Computed values

tetragonal Cs₂HgGeSe₄ (I-42m) (uniaxially strained by -1.2% along [110]) was studied in DFT-r2SCAN, where its energy difference ΔE with respect to the unstrained lattice equals 0.245 meV per atom and its uniaxial tensile stress (negative in compression) equals -0.196 GPa.

orthorhombic Ga₂AlN₂P (Imm2) (biaxially strained by +0.5% in the (100) plane) was studied in WC, where its volume equals 14.1 A^3/atom.

Within r2SCAN+D3(BJ)-ATM, FrRb3I4 (Cmmm) (on the lattice of FrK3I4) is found to have a lowest optical-branch frequency at the BZ center (negative for an imaginary mode) of 15.00 cm⁻¹, a ⟨ε_∞⟩ of 2.839 and a n_∞ (orientational average) of 1.685.

Within BEEF-vdW, Ca2Pd4SiGeBi2 (Amm2) is found to have a computed band gap of 0.00 eV.

orthorhombic Ga₂O₃ (Pbcn) was studied in evGW0@PBEsol, where its computed band gap equals 4.53 eV. Experimentally, Ga2O3 (phase not stated) has a band gap of 4.8 eV (native surface oxide on Ga).

Within PET-OMAD-S (machine-learned potential), rhombohedral Ga₅P₂As₂Sb (R3m) (+1% biaxial strain parallel to (10-10), zero out-of-plane strain) (remark: without LO-TO splitting) is found to have a highest phonon wavenumber at q = 0 (without LO–TO splitting) of 343 cm⁻¹.

Within DFT-PBEsol, CsBeP (P-6m2) is found to have a ΔH_f of -0.37 eV per atom.

orthorhombic Hf₂NbRh₆Zn₃ (Immm) (uniaxially strained by -2.25% along [010]) was studied in MACE-MPA-0 (machine-learned potential), where its energy difference ΔE with respect to the unstrained lattice equals 1.122 meV per atom and its uniaxial tensile stress (negative in compression) equals -1.250 GPa.

tetragonal MnZnSi (I4/mmm) was studied in DFT-r2SCAN, where its lowest optical-branch frequency at the BZ center (negative for an imaginary mode) equals 80.28 cm⁻¹.

BeOsSn (I4mm) was studied in DFT-PBEsol, where its bulk modulus equals 174 GPa.

rhombohedral MgYScHfO₆ (R3) (biaxially strained by -3.6% in the (0001) plane) was studied in DFT-r2SCAN, where its out-of-plane strain normal to (0001) equals 3.045 %.

Within WC, hexagonal Gd₂O₂S (P-3m1) is found to have a largest atomic spin magnetic moment of 6.883 μ_B. Experiment gives Gd2O2S (P-3m1) an ordered moment of 6.78 μB (powder, for Gd, 1.8 K, magnetisation plateau above 12 T).

Within SevenNet-0+D3(BJ) (machine-learned potential), SiHF3 (Cmc21) (at 1.5 GPa) (remark: without LO-TO splitting) is found to have a highest phonon wavenumber at q = 0 (without LO–TO splitting) of 2449 cm⁻¹.

trigonal TlGeSbBr₆ (P312) was studied in WC, where its volume equals 35.1 A^3/atom.

Within ωB97X, monoclinic Pd₂GeO₆ (C2/m) is found to have a computed band gap of 7.76 eV.

Within DFT-r2SCAN, orthorhombic BaCu₂Si (Pmmn) is found to have a DOS near E_F (about ±0.2 eV) of 0.316 states/eV per atom.